Formula  Symmetry  measured  Functional  V/N [Å^3/atom]
high-temperature V3O5  C2/c  volume = 10.17 Å³/atom (diffraction)  r²SCAN+U  10.2
monoclinic dithorium oxide phosphate  C2/m  -  r²SCAN  16.5